B19 IrW, -0.75% equibiaxial strain in (100)
functional: r2SCAN meta-GGA
a: 4.478 Å
b-axis length: 2.745 Å
lattice parameter c: 4.790 Å
D_calc: 21.21 g/cm³
average distance from each atom to its closest neighbor: 2.723 Å
smallest first-neighbour distance of iridium: 2.723 Å
measured: IrW (Pmma): a = 4.452, b = 2.76, c = 4.811 Å (on the paper's own axes)

PbLi2Cl4 [C2/m]
functional: DD-RSH-CAM+SOC
calculated electronic band gap: 5.48 eV

SnRu6Zr3Ge2 [Immm]
functional: DFT (PBEsol)
speed of sound (longitudinal, polycrystalline): 5.944 km s⁻¹
transverse elastic wave velocity in the polycrystal: 3.199 km s⁻¹
Debye temperature ΘD from the average sound velocity: 426.9 K

SrH2CaO2BrCl [Cm], lattice parameters set to SrH2PbO2BrCl values
functional: GW (G0W0@PBEsol)
calculated electronic band gap: 6.68 eV